cubic lanthanum aluminium oxide (space group Pm-3m) / LAK / electron effective mass: 0.56 m0
tetragonal PbZnTe2 (space group P-4m2) / DFT (LDA) (remark: without LO-TO splitting) / top zone-centre optical mode: 168 cm⁻¹
rhombohedral Sn2Zn5S6Se (space group R3m) / SevenNet-l3i5 (machine-learned potential) / E_f: -0.61 eV/atom
trigonal Ge2Si (space group P3m1), -1% uniaxial strain along [11-20] / DFT-r2SCAN / strain averaged over the two transverse directions: 0.158 %
Ni (nickel), at 12 GPa / DFT (LDA) / N(E) within ~0.2 eV of E_F: 1.609 states/eV per atom / mean magnitude of the group velocity on the Fermi surface: 2.919 10⁵ m/s / degree of spin polarisation around E_F: -77.67 % / largest on-site spin moment: 0.620 μ_B / direction-averaged Drude plasma frequency: 7.421 eV / orientation-averaged ρλ product: 3.716 10⁻¹⁶ Ω m²; vs experiment: Ni (Fm-3m): product of resistivity and mean free path 18.3 10⁻¹⁶ Ω m² (film, 295 K, by Fuchs' model, Fuchs-Sondheimer fit of resistivity against thickness); Ni (Fm-3m) at ambient pressure: ordered moment 0.6 μB (for Ni, reduced to saturation at 0 K), plasma energy 4.88 eV (Drude fit by eye to infrared optical constants)
erniggliite (Tl2As2SnS6), +1.5% uniaxial strain along [0001] / MACE-MPA-0 (machine-learned potential) / strain-induced change in total energy: 0.564 meV/atom / uniaxial tensile stress (negative in compression): 0.427 GPa
monoclinic InGaAl2Sb4 (space group Cm) / DFT (LDA) / electron effective mass: 0.05 m0
hexagonal MgGeN2 (magnesium germanium nitride) (space group P-6m2) / PET-OMat-S (machine-learned potential) / average volume per atom: 11.4 Å³ per atom
γ-gallium monoselenide (space group R3m) / PET-OMAD-S+D3(BJ) (machine-learned potential) / elastic modulus C44: 14.64 GPa
cubic HfPtSi (space group F-43m) / HSE06@PBE / computed minimum direct energy gap: 2.687 eV
Sn5C3 (space group P-43m) / DFT-r2SCAN / bulk modulus K: 90 GPa
orthorhombic Mg3ZnSi2O8 (space group Pmc21) / SevenNet-l3i5 (machine-learned potential) / average volume per atom: 10.8 Å³ per atom
tetragonal Hf3TiC4 (space group P4/mmm) / DFT-PBEsol (remark: without LO-TO splitting) / top zone-centre optical mode: 715 cm⁻¹
InGaAlP3 (space group Cm), -4.5% uniaxial strain along [010] / DFT-PBE / average volume per atom: 22.0 Å³ per atom
tetragonal CdSn2CuO4 (space group P4mm) / optB88-vdW (remark: doubtful) / N(E) within ~0.2 eV of E_F: 0.124 states/eV per atom
rhombohedral GaAlP2 (space group R3m) / PBE+D3 / E_f: -0.59 eV/atom
cubic barium dichloride / DFT-PBEsol / hole effective mass (harmonic mean over directions): 1.116 m0
tetragonal HgCd2SeTe2 (space group I-4m2) / DFT-PBE (remark: doubtful) / elastic modulus C44: 18.46 GPa / VRH Poisson's ratio: 0.346 / v_L (polycrystal): 2.993 km s⁻¹ / polycrystalline transverse sound velocity: 1.452 km s⁻¹ / Θ_D (elastic): 149.6 K
Hf3Co3GeSi2 (space group P-6) / MACE-MPA-0 (machine-learned potential) / bulk modulus K: 188 GPa
Ga2SeS (space group P-3m1) / HSE06@PBE / computed E_g: 1.99 eV
orthorhombic HfSnO4 (space group Cmmm) / DFT (LDA) / E_f: -2.93 eV/atom
rhombohedral PbCaTi2O6 (space group R3m), -3% biaxial strain in the (0001) plane / DFT-PBEsol / out-of-plane strain normal to (0001): 2.336 %
MoW2N3 (space group I4/mmm) / MACE-MPA-0 (machine-learned potential) / lowest zone-center optical phonon frequency (negative if imaginary): -27.06 cm⁻¹
cubic Al4Sb3As (space group P-43m) / GW (G0W0 from PBE) / computed E_g: 1.30 eV
rhombohedral Ag (metallic silver) (space group R-3m) / DFT-PBEsol / N(E) within ~0.2 eV of E_F: 0.278 states/eV per atom / mean magnitude of the group velocity on the Fermi surface: 12.93 10⁵ m/s
monoclinic Sn3GeSi2N8 (space group Pm), +0.8% biaxial strain in the (010) plane / PBE+D3(BJ) / electron effective mass: 0.24 m0
orthorhombic TiTaO4 (space group Pmn21) / LAK / N(E) within ~0.4 eV of E_F: 0.360 states/eV per atom / degree of spin polarisation around E_F: 50.60 % / largest on-site spin moment: 0.480 μ_B
trigonal CoNiPCl (space group P3m1) / DFT-PBE / crystal density: 4.819 g cm⁻³ / mean NN distance: 2.215 Å / cell length a: 3.200 Å / c: 7.153 Å / Cl-site bond length averaged over the 4 nearest neighbours: 2.346 Å
orthorhombic Mo2Pd3 (space group Cmcm) / DFT-r2SCAN (remark: doubtful: the average over energy may be far from the value at the Fermi level itself, and can even change the other way) / N(E) within ~0.4 eV of E_F: 0.773 states/eV per atom
monoclinic CdMg3O4 (space group Cm), +5.4% shear strain between [010] and [001] / DFT-PBE / mean NN distance: 2.014 Å / minimum first-shell coordination distance d_min of O: 1.963 Å / maximum first-shell O–neighbour separation r_max: 2.212 Å
monoclinic TiVO4 (space group C2/c) / SevenNet-0 (machine-learned potential) / polycrystalline transverse sound velocity: 3.504 km s⁻¹ / Θ_D (elastic): 535.8 K
cubic MgAl2N2F2 (space group F-43m) / PBE+D3(BJ) (remark: doubtful: it includes the strain energy of another functional's geometry) / E_f: -1.76 eV/atom